compound; symmetry; method; result; experimental value
Sr2NiSe3O9; P-1, no. 2; r²SCAN+U; "largest atom-resolved magnetic moment 1.70 Bohr magnetons; net magnetization 0.00 T; E(lowest non-FM order) − E(FM) -1 meV per magnetic atom"; -
CoMnLaSi2; I-4m2, no. 119; DFT-r2SCAN; "ρ 5.96 g/cm3; signed distance to the hull of all other phases (positive above) 27 meV/atom; cohesive energy per atom 4.86 eV atom⁻¹; DOS at E_F 0.17 per eV per atom"; -
ReHg3O6; P-1, no. 2; r²SCAN+rVV10; bulk modulus B_0 25 GPa; -
calcite-type AlBO3; -; AFQMC on cohesion (against r²SCAN); change in cohesive energy on going from DFT to auxiliary-field QMC -0.02 eV atom⁻¹; -
TiLi2S3; C2/m, no. 12; DFT-PBE; bulk modulus B_0 51 GPa; -
Au2AsPO6; Cm, no. 8; DFT-HSE06; "computed smallest direct band-gap energy E_g,dir 2.82 eV; ρ 4.58 g/cm3; signed distance to the hull of all other phases (positive above) 84 meV/atom"; -
Fe2Ni3LiO8; Cm, no. 8; DFT-r2SCAN; average volume per atom 9.8 Å³ per atom; -
Li4NaNBr2; R-3m, no. 166; DFT-HSE06; computed smallest direct band-gap energy E_g,dir 2.51 eV; -
MnScP; P-62m, no. 189; DFT-r2SCAN; "largest atom-resolved magnetic moment 3.29 Bohr magnetons; net magnetization 0.73 T; unsigned degree of spin polarisation at E_F 64 %; E(lowest non-FM order) − E(FM) 43 meV per magnetic atom"; -
β-Pd3Mg; -; DFT-PBE; formation energy per atom -0.47 eV atom⁻¹; -
NaLuO2; R-3m; DFT-HSE06; computed energy band gap 5.58 eV; -
Pb3Na2; P4132, no. 213; DFT-r2SCAN; magnetic moment 0.00 Bohr magnetons per atom; -
Cd2CaP2; P-3m1, no. 164; DFT-HSE06; computed energy band gap 1.59 eV; band gap 1.58 eV (powder, photoluminescence)
RhLaCsH5; P4/nmm, no. 129; DFT-r2SCAN; magnetic moment 0.00 Bohr magnetons per atom; -
Ca2Ni3Ge2Si2; P-4m2; DFT-r2SCAN; computed energy band gap 0.00 eV; -
CeCu2Si2; I4/mmm; DFT-r2SCAN; average volume per atom 16.4 Å³ per atom; volume 16.59 Å³/atom (198 K, diffraction)
Hg8NbTi; Pm-3m, no. 221; DFT-r2SCAN; formation energy per atom 0.26 eV atom⁻¹; -
SnVMn2; Fm-3m, no. 225; DFT-r2SCAN; formation energy per atom -0.18 eV atom⁻¹; -
Ga2SrSe4; Cccm, no. 66; HSEsol; formation energy per atom -1.22 eV atom⁻¹; -
YCo3Zn2; P6/mmm; DFT-r2SCAN; "ρ 7.46 g/cm3; cohesive energy per atom 3.71 eV atom⁻¹; DOS at E_F 0.343 per eV per atom"; -
Al2RaPo2Te2; Cccm, no. 66; r²SCAN+rVV10; magnetic moment 0.00 Bohr magnetons per atom; -
SrCO3; R3m, no. 160; DFT-HSE06; average volume per atom 13.1 Å³ per atom; SrCO3 (Pnma): volume 12.84 Å³/atom (diffraction)
Li2ZrSiO5; P-1; DFT-r2SCAN; bulk modulus B_0 74 GPa; -
Sc5Au2F21; P-1, no. 2; r²SCAN+rVV10; magnetic moment 0.00 Bohr magnetons per atom; -